When unstrained HfB2 (P6/mmm) is measured, the volume is 9.90 Å³/atom (diffraction). We ran MACE-MPA-0 (machine-learned potential) on AlB2-type hafnium diboride [P6/mmm, #191] (+1.6% biaxial strain in the (0001) plane) and found that its volume is 10 Å³ per atom.

We ran DFT (LDA) on ZnSnO2 [P4mm, #99] (remark: without LO-TO splitting) and found that its highest zone-center phonon frequency is 557 cm⁻¹.